DFT results

Formula, Space group, Case, Functional, Result, measured
Pb2B2SiO7, P-421m, on the lattice of Ca2B2SiO7, DD-r2SCANH, calculated smallest direct gap 5.474 eV, -
AgC2N3, Pnma, -3% biaxial strain in the (001) plane, r2SCAN, calculated smallest direct gap 3.866 eV, -
CdPb4SSe4, I4/m, on the lattice of MgPb4SSe4, HSE06, calculated smallest direct gap 1.347 eV, -
MgB2GeO6, "R-3, No. 148", -, DD-r2SCANH, calculated smallest direct gap 8.579 eV, -
C12H10N2Te2, "P1, No. 1", at 1.5 gigapascals, HSE06+D3(BJ), calculated smallest direct gap 2.378 eV, -
TiHfCa2O6, "I4/m, No. 87", at 6 gigapascals, evGW0@PBEsol, calculated smallest direct gap 5.429 eV, -
Ta2MgO6, "P42/mnm, No. 136", -, DD-RSH-CAM, calculated smallest direct gap 5.487 eV, "optical gap = 4.28 eV (at an unstated temperature, from the absorption edge in transmission, on a single crystal)"
BiScNa2Se2S2, "P2/m, No. 10", -, HSE06, calculated smallest direct gap 2.688 eV; hole mass (harmonic mean over directions) 0.417 m_e, -